Simulation summary

rubidium trisulfide (No. 36) by DFT-HSE06 → calculated band gap 2.40 eV
Sc2Ni4Ga3 (Cmce) by DFT-r2SCAN → energy of formation -0.56 eV/atom
Mo₂Nb₃Ti₄ (No. 2), (012) surface by DFT-PBEsol → work function 4.35 eV
Ca2SeCl2 (P-3m1) by an estimate of Ce³⁺'s light (PBEsol ΔSCF and a learned potential's force constants) → estimated Stokes shift of Ce³⁺ 0.29 eV, estimated width of each of Ce³⁺'s two emission bands at 300 K 207 meV
MgO2 (Pa-3) by DFT-r2SCAN → shear modulus 94 GPa, Young's modulus 230 GPa
platinum diarsenide (No. 205) by DFT-HSE06 → calculated band gap 0.62 eV; vs expt.: band gap = 0.55 eV
Al₂₆GaP₂₇ (No. 216) by B3LYP → calculated band gap with spin-orbit coupling 2.97 eV, density 2.35 g/cm³, energy above competing phases 1 meV/atom
Sm2CuS (Cmcm) by DFT-r2SCAN (remark: 4f moments left out) → net moment 0.00 μB/atom